Si2W (Cccm); DFT-r2SCAN; volume 13.4 Å³ per atom [expt.: Si2W (I4/mmm): volume = 13.48 Å³/atom (diffraction)]
Ba2Cd2O12TlV3 (I41/acd); DFT-r2SCAN; net magnetic moment 0.00 μB per atom
Na4AgAlTe4 (Pbca); r2SCAN+rVV10; net magnetic moment 0.00 μB per atom
CdTiO3 (R3c), (10-14) surface; DFT-r2SCAN; surface energy 1.17 J/m²
AsMo3Sb4Te2 (I4/mmm), (211) slab; r2SCAN+rVV10; surface energy 1.27 J/m²
BOF (Pca21); DFT-r2SCAN; shear modulus 36 GPa; Young's modulus 81 GPa
O4SbSc (I41md); DFT-r2SCAN; shear modulus 95 GPa; Young's modulus 245 GPa
In2S4Te (I4/m); r2SCAN+rVV10, averaged at 300 K; mean hole mass 2.40 mₑ